Calculated properties

When tetragonal PbTiO₃ (P4mm, no. 99) (+2.4% equibiaxial strain in (100)) is calculated with DFT (PBEsol), the min. optical phonon freq. at Γ (imag. as negative) is 83.20 1/cm, the mean electronic dielectric constant ε∞ is 6.917 and the orientationally averaged refractive index in the long-wavelength limit is 2.630. Measurements on unstrained PbTiO3 (P4mm) find an electronic permittivity of 6.25 and a refractive index of 2.668 (ceramic, at 633 nm, 300 K, ellipsometry).

We ran PET-OMAD-S (machine-learned potential) on MoRu (P4/mmm, no. 123) (in the MoCu lattice) and found that its min. optical phonon freq. at Γ (imag. as negative) is 162.0 1/cm.

When Mg₃Ag₂Te₄ (P4̄3m, no. 215) is calculated with PBE+D3(BJ), the min. optical phonon freq. at Γ (imag. as negative) is 24.77 1/cm.

When gamma-TiAl (P4/mmm, no. 123) (P = 3 GPa) is calculated with PET-OMAD-S (machine-learned potential), the min. optical phonon freq. at Γ (imag. as negative) is 278.6 1/cm.

When AgInB₄C₄ (P2/m, no. 10) is calculated with PET-MAD-S 1.6 (machine-learned potential), the min. optical phonon freq. at Γ (imag. as negative) is 20.96 1/cm.

When Cd₃InAlO₆ (R3m, no. 160) is calculated with SevenNet-0 (machine-learned potential), the min. optical phonon freq. at Γ (imag. as negative) is -136.1 1/cm.

We ran r2SCAN meta-GGA on KYS₂ (R3̄m, no. 166) and found that its min. optical phonon freq. at Γ (imag. as negative) is 107.2 1/cm, its mean electronic dielectric constant ε∞ is 4.421, its orientationally averaged refractive index in the long-wavelength limit is 2.103 and its birefringence (ne − no) is -0.244.

When ordered Al₀.₅In₀.₅P₀.₅Sb₀.₅ (Pmm2, no. 25) is calculated with MACE-MPA-0 (machine-learned potential), the min. optical phonon freq. at Γ (imag. as negative) is 66.24 1/cm.

When Ta3Ge2Si4 (C2) is calculated with PET-OMat-S (machine-learned potential), the min. optical phonon freq. at Γ (imag. as negative) is 99.09 1/cm.

We ran vdW-DF on IrOS (P3m1) and found that its min. optical phonon freq. at Γ (imag. as negative) is 308.0 1/cm.

When MgIrAs₂ (R3m, no. 160) is calculated with PET-OMat-S (machine-learned potential), the min. optical phonon freq. at Γ (imag. as negative) is 36.85 1/cm.

We ran PET-OMAD-S (machine-learned potential) on NaTl-type LiCd (Fd-3m) and found that its min. optical phonon freq. at Γ (imag. as negative) is 119.8 1/cm.

When ordered Mg₀.₅Zn₀.₅O (R3̄m, no. 166) is calculated with PBEsol+U, the min. optical phonon freq. at Γ (imag. as negative) is 166.9 1/cm and the mean electronic dielectric constant ε∞ is 4.047.

When ordered YSc₀.₅Al₀.₅N₂ (Cm, no. 8) is calculated with DFT (PBEsol), the min. optical phonon freq. at Γ (imag. as negative) is 137.8 1/cm.

We ran GFN1-xTB (tight binding) on BAl₅As₆ (Pmm2, no. 25) and found that its min. optical phonon freq. at Γ (imag. as negative) is 35.83 1/cm.

When HfSn₂PtSe₈ (C2/m, no. 12) is calculated with MACE-MPA-0 (machine-learned potential), the min. optical phonon freq. at Γ (imag. as negative) is -29.85 1/cm.

When Pt₂InP (Pmn2₁, no. 31) is calculated with PET-OMAD-S (machine-learned potential), the min. optical phonon freq. at Γ (imag. as negative) is 19.48 1/cm.

When Sr₂ScTaO₆ (P4/mmm, no. 123) is calculated with SevenNet-0 (machine-learned potential), the min. optical phonon freq. at Γ (imag. as negative) is -69.62 1/cm.

We ran DFT (PBEsol) on ThPd₂Si₂ (I4/mmm, no. 139) (+2.4% equibiaxial strain in (001)) and found that its min. optical phonon freq. at Γ (imag. as negative) is 89.03 1/cm.

When ordered CaBr₀.₅I₁.₅ (P3m1, no. 156) is calculated with BLYP+D3, the min. optical phonon freq. at Γ (imag. as negative) is 27.16 1/cm.

When Ti (P6/mmm, no. 191) is calculated with PET-OMat-S (machine-learned potential), the min. optical phonon freq. at Γ (imag. as negative) is 102.0 1/cm.

We ran DFT (PBEsol) on Li₃BiSe₃ (R3c, no. 161) and found that its min. optical phonon freq. at Γ (imag. as negative) is 44.60 1/cm and its mean electronic dielectric constant ε∞ is 7.470.

We ran DFT (PBE) on Cd3S2Se (I-4m2) and found that its min. optical phonon freq. at Γ (imag. as negative) is 43.70 1/cm.

When ordered Cd₀.₇₅Zn₀.₂₅Se (Pm, no. 6) is calculated with r2SCAN meta-GGA, the min. optical phonon freq. at Γ (imag. as negative) is 32.89 1/cm.

We ran DFT (PBE) on ordered Na₀.₅Li₀.₅Cl₀.₅Br₀.₅ (R3m, no. 160) (P = 1 GPa) and found that its min. optical phonon freq. at Γ (imag. as negative) is 87.95 1/cm, its mean electronic dielectric constant ε∞ is 2.946, its orientationally averaged refractive index in the long-wavelength limit is 1.716 and its birefringence (ne − no) is -0.012.

We ran r2SCAN meta-GGA on BaZnF₄ (Cmc2₁, no. 36) ([100] axis strained uniaxially by +1%) and found that its min. optical phonon freq. at Γ (imag. as negative) is 53.86 1/cm, its mean electronic dielectric constant ε∞ is 2.410 and its orientationally averaged refractive index in the long-wavelength limit is 1.552. In experiments on unstrained BaZnF4 (Cmc21), the refractive index is 1.5155 (single crystal, middle principal value, along polar a axis (A21am setting)).

We ran PET-OMAD-S (machine-learned potential) on TaMoN₂ (P3̄m1, no. 164) and found that its min. optical phonon freq. at Γ (imag. as negative) is 156.3 1/cm.

We ran PET-OMat-S (machine-learned potential) on NaLiS2 (P63/mmc) and found that its min. optical phonon freq. at Γ (imag. as negative) is 25.51 1/cm.

When Mg₅Co₉As₇ (P6̄, no. 174) is calculated with PET-OMat-S (machine-learned potential), the min. optical phonon freq. at Γ (imag. as negative) is 72.83 1/cm.

When PdTe2 (P-3m1) (+1.2% biaxial strain in the (0001) plane) is calculated with DFT (PBE), the min. optical phonon freq. at Γ (imag. as negative) is 73.46 1/cm.

We ran GFN1-xTB (tight binding) on SnCSi₆ (R3m, no. 160) and found that its min. optical phonon freq. at Γ (imag. as negative) is 67.83 1/cm.

When BaSrTi2O6 (P4/mmm) (-1.5% uniaxial strain along [001]) is calculated with rigid-ion Morse (force field), the min. optical phonon freq. at Γ (imag. as negative) is 118.5 1/cm.